DFT results

At the vdW-DF-C09 level, the Mo-Hg-Pb compound Mo4HgPb in #12 shows an electronic DOS g(EF) of 0.683 states/eV per atom.
According to PBEsol, Ga2AlAs2Sb in #156 (under uniaxial strain of +1.5% in the [11-20] direction) has a frequency of the lowest Γ-point optical mode (negative values denote imaginary frequencies) of 45.32 cm-1.
According to PET-OMat-S (machine-learned potential), Ta6CN2 in C2/m (-2.4% biaxial strain in the (001) plane) has an E_strain of 16.86 meV atom⁻¹ and an average in-plane stress (σxx + σyy)/2 (tensile > 0) of -8.811 GPa.
According to PET-OMat-S (machine-learned potential), B27 titanium monosilicide (+1.6% strain along the [010] axis, no transverse cell relaxation) has an E_strain of 3.007 meV atom⁻¹ and a uniaxial normal stress (compression negative) of 4.004 GPa.
According to r²SCAN, the Ta-W-Mo compound Ta2W2Mo3 in #12 (-2.4% biaxial strain in (001), no Poisson relaxation) has a mean nearest-neighbour (NN) spacing of 2.694 Å, a shortest Ta–neighbor distance in the first coordination shell of 2.694 Å and a longest Ta–X distance (X = first-shell neighbor) of 2.780 Å.
According to PBEsol, Sb2Ga2PAs3 in #8 has a computed energy gap of 0.00 eV.
At the MACE-MPA-0 (machine-learned potential) level, CsCl-type HgMn shows a volume per atom of 18.3 Å3/atom. When HgMn (Pm-3m) is measured, the volume is 18.21 Å³/atom (diffraction).
At the MACE-MPA-0 (machine-learned potential) level, SrYPd4C4 in F222 shows a formation energy from the elements of 0.37 eV atom⁻¹.
At the PBE level, B2AlN3 in I-4m2 shows an elastic tensor component C33 of 593.0 GPa and an elastic tensor component C44 of 241.0 GPa.
According to LDA, PbTiO2Se in #123 has a formation energy from the elements of -1.82 eV atom⁻¹.
According to PBE, In2Ag4Cl5Br in #156 has a computed minimum direct energy gap of 1.485 eV.
At the PBE+U level, the yttrium vanadium oxide Y3VO7 in #20 shows a magnetic moment per atom of 0.00 μ_B/atom.
According to Stillinger-Weber (force field), cadmium(II) telluride (under uniaxial strain of -1% in the [001] direction) has a volume per atom of 34.3 Å3/atom. In the lab, unstrained CdTe (F-43m) shows a volume of 34.01 Å³/atom (diffraction).
According to MACE-MPA-0 (machine-learned potential), the zinc titanium molybdenum oxide ZnTiMoO6 in #8 has a volume per atom of 12.4 Å3/atom.
According to PBEsol, NaYSi2O6 in #123 has a crystal density of 4.849 g/cm^3, a mean nearest-neighbour (NN) spacing of 1.910 Å, an a-axis lattice constant of 3.549 Å, a lattice constant c of 7.180 Å and an average Si-site bond length (6 nearest neighbors) of 1.788 Å.
At the r²SCAN level, Pd6AlBBi in P-6 (-2.4% uniaxial strain along [0001]) shows an a-axis lattice constant of 7.132 Å, a lattice constant c of 3.057 Å, a crystal density of 10.92 g/cm^3, a mean nearest-neighbour (NN) spacing of 2.408 Å, a shortest Pd–neighbor distance in the first coordination shell of 2.222 Å and a longest Pd–X distance (X = first-shell neighbor) of 2.489 Å.
At the PBE0@PBE level, 10H-zinc(II) sulfide in #186 (initialized in form 1 of P63mc) shows a computed energy gap of 4.18 eV. When ZnS (phase not stated) is measured, the band gap is 3.54 eV (bulk).
At the PBE level, the lead niobium tin oxide Pb2NbSnO6 in #225 shows a formation energy from the elements of -1.59 eV atom⁻¹.
At the MACE-MPA-0 (machine-learned potential) level, Ce2TiAlO6 in P4/mmm shows a volume per atom of 11.5 Å3/atom.
At the PW91 level, SbTe in #194 (starting prototype: NiAs) shows a computed energy gap of 0.00 eV.
According to SevenNet-0 (machine-learned potential), Cd4S2SeTe in Pmmm has a formation energy from the elements of -0.41 eV atom⁻¹.
At the PW91 level, In3Al2BN6 in #156 shows a computed minimum direct energy gap of 0.626 eV.
At the SevenNet-l3i5+D3(BJ) (machine-learned potential) level, ordered InP0.5As0.5 in #115 (sheared by +6.75% between the [001] and [100] axes) shows a frequency of the lowest Γ-point optical mode (negative values denote imaginary frequencies) of 60.18 cm-1.
According to SevenNet-l3i5 (machine-learned potential), the Al-Rh-Cu compound AlRhCu2 in #123 has a formation energy from the elements of -0.42 eV atom⁻¹.